First-principles data

According to HSE06 hybrid DFT, ZrV₂O₆ (space group Cm, no. 8) (↑↑↓ spin order) has a maximum atom-resolved spin moment of 0.978 Bohr magnetons.
When SiC (P3m1) is measured, the volume is 10.34 Å³/atom (diffraction). At the GFN1-xTB (tight binding) level, 10H-SiC (space group P3m1, no. 156) shows a cell volume per atom of 11.3 Å3/atom.
At the PET-OMat-S (machine-learned potential) level, Au₇Ag (space group Fm-3m, no. 225) shows a formation enthalpy of -0.03 eV/atom.
At the PET-OMat-S (machine-learned potential) level, PbZn₄Se₂Te₃ (space group I-4m2, no. 119) shows a min. optical phonon freq. at Γ (imag. as negative) of 10.88 cm⁻¹.
According to PET-MAD-S 1.6 (machine-learned potential), Ta₇Cu₆ (space group R-3m, no. 166) has a compression modulus of 169 GPa.
According to optB88-vdW, Mn₂CrGeS₆ (space group R3, no. 146) (+4.5% axial strain in the [0001] direction) has a calculated band gap of 0.00 eV.
At the HSE06+D3 level, CH4N2Te (space group Pnma) shows a calculated band gap of 3.65 eV.
At the HSE06 hybrid DFT level, MnPb3O8 (space group R-3m) shows a maximum atom-resolved spin moment of 3.156 Bohr magnetons.